{"compound": "AlBN2", "space_group": "P3m1", "system": "(11-20) surface, 5.7 Å film", "method": "HSE06@PBE", "theoretical minimum direct energy gap [eV]": 3.526}
{"compound": "orthorhombic germanium selenide", "system": "ultrathin sheet, 2 layers", "method": "DFT-PBEsol", "CBM depth below vacuum [eV]": 3.62, "experiment": "GeSe (Pnma): electron affinity 4.27 eV (ionisation energy less the band gap)"}
{"compound": "HfZr3O8", "space_group": "Amm2", "system": "neutral O vacancy (site 1 of 6), 24-atom cell, from the pure elements", "method": "SevenNet-l3i5 (machine-learned potential)", "formation energy E_f [eV]": 6.08}
{"compound": "MnBi", "space_group": "P63/mmc", "system": "(10-10) surface, 3.7 Å film", "method": "DFT (r2SCAN)", "remark": "doubtful", "spin polarization near E_F [%]": -51.09}
{"compound": "α-diplatinum silicide", "system": "(100) facet, 6.0 Å film", "method": "DFT-PBE", "work function [eV]": 5.05, "experiment": "Pt2Si (I4/mmm): work function 5.17 eV (photoemission in ultrahigh vacuum)"}
{"compound": "monoclinic Mg2CdZnS2O2", "space_group": "No. 6", "method": "revTPSS", "formation enthalpy [eV/atom]": -1.43}
{"compound": "tetragonal LaNiBN", "space_group": "No. 129", "system": "(100) facet, 5.6 Å film", "method": "DFT-PBE", "surface energy γ [J m⁻²]": 1.53}
{"compound": "trigonal Ag2In3", "space_group": "No. 164", "system": "(10-10) facet, 12.2 Å film", "method": "AM05", "N(E) within ~0.2 eV of E_F [states/eV per atom]": 0.476}